formula; symmetry; system; method; remark; net magnetization [Bohr magnetons per atom]; experimental value
tetragonal MnNi3; P4/mmm, No. 123; -; r2SCAN; -; 0.0; MnNi3 (Pm-3m): saturation moment per atom = 1.015 μB (ordered, annealed 3 weeks at 470 C, extrapolated to infinite field and 0 K, specific magnetization)
CoCO3; R-3c; -; B3LYP; -; 0.0; -
VZr7N8; P-3m1; -; optB88-vdW; -; 0.1; -
orthorhombic MnNiF4; Cmmm, No. 65; uniaxial strain ε = -1.6% along [100]; PBE+U; -; 0.5; -
SrTi2ZrO6; P4/mmm; at 12 GPa; PBE; doubtful; 0.0; -
orthorhombic CuVSeTe; Pmm2, No. 25; -; PBE; -; 0.0; -
cubic CoPt; Pm-3m, No. 221; P = 6 GPa; r2SCAN; -; 1.2; CoPt (P4/mmm) at ambient pressure: saturation moment per atom = 1.2 μB (magnetization)
trigonal YbMn2Sb2; P-3m1, No. 164; biaxial ε∥ = -3%, (0001) plane; PBE; -; 0.0; -
Ti3Zn5; P4/mmm; -; PBE; doubtful; 0.0; -
CoFe2Pt; P4/mmm; -; PBE; not the ground state; 0.0; -
orthorhombic CuFeC; Fdd2, No. 43; -; PBE; -; 0.0; -
orthorhombic Mn2IrCu; Pmmm, No. 47; uniaxial strain ε = +1.2% along [100]; PBE; -; 0.0; -
orthorhombic Ni2OSBr2; Pmm2, No. 25; P = 4.5 GPa; LDA; -; 0.0; -
hexagonal LaNi4Au; P-6m2, No. 187; -; r2SCAN; -; 0.2; -
Mn2Fe4CdSn; R-3m; -; TPSS; -; 1.8; -
cubic Pd2AgRu; Fm-3m, No. 225; -; PBEsol; -; 0.6; -